Simulation summary

| Compound | Symmetry | System | Functional | Result |
|---|---|---|---|---|
| SrIrAl4Si2 | P4/mmm, No. 123 | - | r2SCAN meta-GGA | atomic volume 18.5 Å^3/atom |
| NdMn6Ge6(0 0 1) slab | Amm2, No. 38 | slab: large | r2SCAN meta-GGA | ΔE_N* (r2SCAN) -1.22 eV; ΔE_O* (r2SCAN) -0.76 eV; r2SCAN adsorption energy of N relative to that of O -0.456 eV |
| KSr2Si4O10F | P-1 | - | an estimate of Ce³⁺'s light (r²SCAN+U ΔSCF and a learned potential's force constants, scaled to measurement) | predicted energy of the 5d–4f luminescence of Ce³⁺ 3.21 eV |
| Zn2Si2As3P | C2, No. 5 | - | an optimally tuned hybrid (PBE-based) | SR exact-exchange weight from optimal tuning 26.0 %; Wannier function spread (tuning orbital) 3.34 Å² |
| Na2ZnGeO4 | Pc, No. 7 | - | r2SCAN meta-GGA | position of the hole polaron level relative to the valence band edge 1.46 eV; hole self-trapping energy 0.50 eV |
| Cu2SiTe3 | Cc, No. 9 | - | r²SCANh | total magnetic moment per atom 0.00 μB/atom |
| SrLaAuS3 | Cmcm, No. 63 | - | G₀W₀@r²SCAN (with r²SCAN's spin-orbit coupling added) | theoretical minimum direct band gap (G0W0+SOC) 2.60 eV; theoretical energy difference between the lowest direct and fundamental quasiparticle gaps (G₀W₀ including spin–orbit coupling) 0.00 eV |
| TiSnSe3(0 0 1) slab | Pnma, No. 62 | - | r²SCAN+rVV10 | γ_surf 0.24 J/m2 |
| Fe9O10 | P-1, No. 2 | - | r²SCAN+U+rVV10 | atomic volume 10.3 Å^3/atom |
| Sc17B36Te(10-11) slab | R-3m, No. 166 | - | r2SCAN meta-GGA | γ_surf 2.35 J/m2 |
| CaAu2Si(1 2 0) slab | P2_1/c, No. 14 | - | r2SCAN meta-GGA | γ_surf 0.75 J/m2 |
| weberite-type La3TaO7 | Cmcm | (101) surface | r2SCAN meta-GGA | ionization energy 5.89 eV |